We ran DFT-PBEsol on BaMg₃ (space group P6₃/mmc) and found that its lowest optical phonon at the zone centre (negative if imaginary) is 15.23 cm⁻¹.
When KAg₂BiCl₆ (space group R3̄) is calculated with DFT-r2SCAN, the highest zone-centre vibration of the computed cell is 245.7 cm⁻¹.
We ran PET-OMat-S (machine-learned potential) on InGa₂N₂As (space group P3m1) (pressure: 15 GPa) and found that its lowest optical phonon at the zone centre (negative if imaginary) is 49.07 cm⁻¹.
We ran DFT-r2SCAN on InGaP₂ (space group R3m) (remark: without LO-TO splitting) and found that its highest zone-center phonon is 372 cm-1. In the lab, InGaP2 (alloy, F-43m) shows a highest zone-centre phonon of 372 cm⁻¹ (infrared transmission).
When BaTiF6 (space group R-3m) is calculated with DFT-PBEsol (remark: without LO-TO splitting), the highest zone-center phonon is 606 cm-1.
When La₂Au₄Zn₃Cd (space group C222) is calculated with DFT-PBEsol, the density of states within about 0.4 eV of the Fermi level is 0.523 states/eV per atom, the highest zone-centre vibration of the computed cell is 172.8 cm⁻¹ and the energy of mixing from LaAu2Zn2 and LaAu2Cd2 in the I4/mmm structure is 7.628 meV/atom.
We ran DFT-r2SCAN on cubic perovskite CaFeO3 (space group Pm-3m) and found that its volume is 10.5 Å³/atom.
When burnt lime (space group P6₃/mmc) is calculated with DFT-r2SCAN, the volume is 16.5 Å³/atom. In the lab, CaO (Fm-3m) shows a volume of 13.94 Å³/atom (298 K, diffraction).
When Ca₅VO₆ (space group C2/m) (-1% uniaxial strain parallel to [010]) is calculated with DFT-HSE06 (remark: not the ground state), the theoretical band gap is 2.74 eV.
When pyrite-type Ir₃Te₈ (space group R3̄) is calculated with DFT-r2SCAN, the density of states within about 0.4 eV of the Fermi level is 0.319 states/eV per atom, the shear modulus (Hill average) is 55.50 GPa, the Young's modulus (Hill average) is 133.5 GPa, the elastic constant C11 is 140.3 GPa, the elastic constant C12 is 38.65 GPa and the elastic constant C13 is 43.60 GPa.
When NaAgAl2S4 (space group I-4) is calculated with DFT-PBEsol (remark: without LO-TO splitting), the highest zone-center phonon is 439 cm-1.
We ran BEEF-vdW on SnGe₅N₈ (space group F4̄3m) and found that its bulk modulus is 190 GPa.